According to DFT-r2SCAN, a (100)-oriented YbCr2Si2 surface (I4/mmm) (5.6 Å film) (remark: doubtful) has a workfunction of 3.98 eV. At the HSEsol level, a (0001) thin film of Mn2Ga2Si (about 10 Å thick (on the ordered crystal's own axes)) shows a net spin moment of 1.22 μ_B/atom. At the HSE12+SOC level, a (110)-oriented TiWCr2N2 surface (P4mm) (4.1 Å film) shows a workfunction of 3.97 eV. According to SOGGA, a (100)-oriented Ru3Rh surface (Imm2) (8.1 Å film) has a workfunction of 4.49 eV. According to MS1, a neutral Ga vacancy in SrAg8Ga4 (C2/m) (26-atom cell, from the pure elements) (remark: doubtful: it includes the strain energy of another functional's geometry) has an E_f of 1.05 eV. At the HSEsol level, Mo replacing Ta in ordered Ta0.2Nb0.8 (I4/m) (1 in 5) shows a N(E) within ~0.4 eV of E_F of 1.102 states/eV per atom. At the DFT-HSE06 level, a neutral vacancy on the Nb sublattice in Nb2RuIr9 (P4/mmm) (48-atom cell, from the pure elements) (remark: doubtful: it includes the strain energy of another functional's geometry) shows an E_f of 4.52 eV. According to optB88-vdW, Li substituting for Cu in YCuOSe (P4/nmm) (1 in 8) (remark: doubtful: it includes the strain energy of another functional's geometry) has a substitution energy of -2.01 eV. According to r2SCAN+D3(BJ), Ga replacing Hg (site 1 of 2) in Hg3ZrSe2Cl6 (P21/c) (1 in 6) has a total spin moment per cell of 1 μB and a maximum atom-resolved spin moment of 0.260 μB. Experimentally, GaTaO4 (P2/c) has a band gap of 4.61 eV (powder, diffuse reflectance). According to DFT-HSE06, wolframite-type GaTaO4 (P2/c) has a calculated energy band gap of 5.15 eV. At the DFT-PBEsol level, the (001) surface of BaNiSi (Cmce) (7.5 Å film) shows a workfunction of 4.04 eV. At the r2SCAN0 level, a neutral Mn-on-Po antisite in Ba2PoMnO6 (Fm-3m) (40-atom cell) (remark: not the ground state) shows a total spin moment per cell of 15 μB and a maximum atom-resolved spin moment of 4.040 μB. At the DSH level, KNaAu2Se2 (Amm2) shows a calculated largest E_g near the Fermi energy of 3.252 eV and a calculated occupied-unoccupied gap of 3.252 eV. According to DFT-HSE06, the (100) surface of TiTaW4 (Cmmm) (8.9 Å film) has a calculated energy band gap of 0.00 eV. According to DFT-r2SCAN, Zr5Si4 (P63/mcm) has an a of 8.225 Å and a cell parameter along the c axis of 5.648 Å. At the DFT (LDA) level, a (100)-oriented BeHgS2 surface (Pmn21) (7.4 Å film) shows a valence band maximum below the vacuum level of 6.30 eV.